Simulation summary

Q: What does PBE+D3 give for a nanosheet of Bi₃SbTe₆ (Pm) (1 layer)?
A: The calculated band gap is 0.77 eV.

Task: estimate the HSE06@PBE result for a nanosheet of Ge₂SSe (P2₁/m) (4 layers).
Answer: ionization energy 5.02 eV
In the lab, Ge2SSe (alloy, Pnma) shows an ionisation energy of 5.6 eV (XPS).

Task: estimate the DFT (PBEsol) result for the (101̄0) facet of wurtzite SiGe (16.9 Å film, hydrogen-capped).
Answer: ionization energy 4.26 eV

Q: What does r2SCAN0 give for Sr₄TeS₃ (Pm3̄m) (remark: doubtful: it includes the strain energy of another functional's geometry)?
A: The energy of mixing from SrTe and SrS in the Fm-3m structure is 88.14 meV/atom.

Task: estimate the PBE+D3(BJ) result for a sheet of AgInI4 (P2/m) (3 layers).
Answer: mean distance to the nearest neighbour 2.940 Å, height between the outermost atoms 16.98 Å and mean spacing of the layers 6.728 Å

Q: What does DFT (PBEsol) give for a substitutional cadmium impurity at the indium site (CdIn) (site 1 of 4) in In₄As₃Sb (R3m) (6.25% Cd) (remark: doubtful: the moment doesn't fit the electron count, so bands are partly filled on this k-mesh)?
A: The calculated gap between filled and empty levels is 0.000 eV.

Task: estimate the DFT (PBEsol) result for a neutral vacant tin site (VSn) (6-fold site) in γ-Sn₃N₄ (28-atom cell).
Answer: mean outward shift of the defect site's first shell of neighbours 0.151 Å and largest shift of a host atom 0.156 Å

Q: What does DFT (PBEsol) give for the (010) facet of GaBO₂S (Ima2) (18.0 Å film)?
A: The ionization energy is 6.22 eV.

Q: What does HSE06 hybrid DFT give for a substitutional titanium impurity at the lutetium site (Ti_Lu) (site 2 of 2) in Lu₂NbVO₈ (I4̄) (1 in 4)?
A: The calculated widest gap near the Fermi level is 2.898 eV, the calculated gap between filled and empty levels is 0.000 eV, the net spin moment of the cell is 1 μB and the largest spin moment on one atom is 0.381 μB.

Task: estimate the DFT-LDA result for Sb substituting for Ge in Ge3N4 (I-43d) (1 in 12) (remark: doubtful).
Answer: net spin moment of the cell 0.436 μB and largest spin moment on one atom 0.078 μB

Task: estimate the HSE03 result for the (112̄0) facet of Li₂NbBiO₆ (R3̄) (10.4 Å film).
Answer: electron affinity 6.03 eV

Q: What does DFT (PBEsol) give for the (110) surface of V (Im-3m) (12.7 Å film)?
A: The work function is 4.85 eV.
As measured, V (Im-3m) has a work function of 4.12 eV (thermionic).

Task: estimate the PBE+D3(BJ) result for a substitutional arsenic impurity at the selenium site (AsSe) (site 2 of 3) in Ga₄Se₃S (P3m1) (1 in 12) (remark: doubtful: the moment doesn't fit the electron count, so bands are partly filled on this k-mesh).
Answer: net spin moment of the cell 0.555 μB and largest spin moment on one atom 0.043 μB

Q: What does PET-OMat-S (machine-learned potential) give for the (111) surface of NaTl-type LiCd (Fd-3m) (15.3 Å film)?
A: The surface energy is 0.90 J/m².

Task: estimate the r2SCAN+D3(BJ) result for a sheet of MoSSe (Cm) (4 layers).
Answer: cleavage energy 0.46 J/m²

Task: estimate the PBE+D3(BJ) result for a substitutional phosphorus impurity at the sulfur site (PS) (next to 1 Mo and 2 W) in WMo₂ReS₈ (Pmm2) (12.5% P).
Answer: density of states within about 0.4 eV of the Fermi level 0.351 states/eV per atom

Q: What does MACE-MPA-0 (machine-learned potential) give for the (001) facet of Au (I4/mmm) (7.2 Å film)?
A: The surface energy is 1.07 J/m².
As measured, Au (Fm-3m) has a mean surface energy of 1.41 J/m² (at melting point, in vacuum, zero creep).

Q: What does r2SCAN+D3(BJ) give for WHfSe₂Te₂ (P6̄m2)?
A: The lattice constant a is 3.538 Å and the lattice constant c is 13.72 Å.

Task: estimate the DFT (PBE) result for the (110) facet of antifluorite Li₂Se (Fm3̄m) (8.5 Å film).
Answer: surface energy 0.42 J/m²

Task: estimate the WC result for Nb substituting for Zr (site 1 of 3) in ZrSiC2 (P3m1) (8.33% Nb).
Answer: calculated widest gap near the Fermi level 0.788 eV and calculated gap between filled and empty levels 0.000 eV

Task: estimate the MACE-MPA-0 (machine-learned potential) result for PbGeO₄ (Pmn2₁).
Answer: bulk modulus 146 GPa

Task: estimate the DFT (PBE) result for the (100) surface of alpha-cristobalite SiO2 (P41212) (7.6 Å film).
Answer: mean distance to the nearest neighbour 1.638 Å, distance between the film's outermost nuclei 4.627 Å and shortest distance between two atoms 1.632 Å

Q: What does PET-OMAD-S (machine-learned potential) give for a neutral vacant ruthenium site (VRu) (next to 2 Ge, 6 Ru and 5 Si) in Ru₄GeSi₃ (R3) (32-atom cell, from the pure elements)?
A: The formation energy is 1.13 eV.

Q: What does HSE06 hybrid DFT give for I-Cu₂WS₄?
A: The calculated smallest direct gap is 2.568 eV.